Simulation summary

Zr3BeB5 [#189] by PBE -> volume per atom 10.7 Å³ per atom
Re3N3F14 [#1] by r²SCAN -> volume per atom 14.4 Å³ per atom
MgGaOBr2F [#2] by r²SCAN+rVV10 -> volume per atom 18.7 Å³ per atom
Heusler YPd2Pb [#225] by r²SCAN -> volume per atom 20.0 Å³ per atom [experimental value: volume = 19.46 Å³/atom (diffraction)]
Eu3(PO4)2 [#166] by r²SCAN -> volume per atom 12.7 Å³ per atom
Li5Tm3Mg2N6 [#5] by r²SCAN -> volume per atom 10.9 Å³ per atom
KNi2GeP [#62] by r²SCAN+rVV10 -> volume per atom 19.6 Å³ per atom
CoSI [#216] by r²SCAN+rVV10 -> volume per atom 22.3 Å³ per atom
K3Cr(O2)4 [I-42m] by r²SCAN+U -> volume per atom 14.1 Å³ per atom [experimental value: volume = 14.14 Å³/atom (173 K, diffraction)]
FeCr3S6 [I41/amd] by r²SCAN -> volume per atom 18.3 Å³ per atom
NaLiLa2O4 [#119] by r²SCAN -> volume per atom 16.2 Å³ per atom
Y(OH)3 [#176] by PBE -> volume per atom 8.9 Å³ per atom [experimental value: volume = 8.59 Å³/atom (diffraction)]